DFT results

Q: What does PBEsol give for CoNiSi4 (P4/mmm) (+3% biaxial strain in the (001) plane)?
A: The DOS within ~0.2 eV of EF is 0.179 states/eV per atom and the mean in-plane stress σ∥ (positive = tensile) is 6.736 GPa.

Task: estimate the r2SCAN result for Ti3ZrO8 (Pm).
Answer: mean distance between the zirconium site and the 5 closest atoms 2.028 Å

Task: estimate the LDA result for monoclinic indium sulfide InS (C2/m).
Answer: Hill-averaged shear modulus GH 21.38 GPa, Hill-averaged Young's modulus 54.66 GPa and Poisson's ratio (Hill) 0.279

Task: estimate the PBE result for D022 Ni3V (I4/mmm).
Answer: DOS within ~0.2 eV of EF 0.697 states/eV per atom, Fermi velocity averaged over the Fermi surface 2.634 10⁵ m/s, direction-averaged ωp 3.745 eV, Drude ħω_p (ab-plane component) 3.807 eV, Drude plasma frequency for light polarized along c 3.618 eV and product of resistivity and electron mean free path, averaged over directions 12.07 10⁻¹⁶ Ω m²

Q: What does SevenNet-l3i5 (machine-learned potential) give for HfMo3N4 (P4/mmm)?
A: The mean atomic volume is 10.6 Å³/atom.

Task: estimate the PBE result for AlIn2Ga3N6 (Cm).
Answer: unit cell dimension a 5.753 Å, b-axis lattice constant 9.969 Å, unit-cell parameter c 5.406 Å, ρ 5.889 g/cm³, mean nearest-neighbour distance 1.968 Å and lattice angle β of the conventional cell 90.07 degrees

Experimentally, Zn (P63/mmc) has a volume of 15.21 Å³/atom (diffraction).
Task: estimate the MACE-MPA-0 (machine-learned potential) result for hexagonal close-packed Zn.
Answer: mean atomic volume 15.2 Å³/atom

Task: estimate the r2SCAN result for trigonal Mo3NbC2N2 (P3m1) ((0001)-plane biaxial strain: +1.2%).
Answer: out-of-plane strain ε⊥ for the (0001) orientation -0.615 %

Q: What does PBEsol give for L11 CuNi (R-3m) ((0001)-plane biaxial strain: -2.4%)?
A: The mean atomic volume is 10.5 Å³/atom.

Q: What does HSE06 give for a two-dimensional structure of tin selenide SnSe (remark: doubtful)?
A: The CBM depth below vacuum is 3.79 eV.

Q: What does MACE-MPA-0 (machine-learned potential) give for AlB2 (P6/mmm) (-3% biaxial strain in the (0001) plane)?
A: The min. optical phonon freq. at Γ (imag. as negative) is 197.7 cm-1.

Task: estimate the PBE result for monoclinic SnCSi2O8 (C2) ((010)-plane biaxial strain: -1.5%).
Answer: effective mass of electrons 0.65 m_0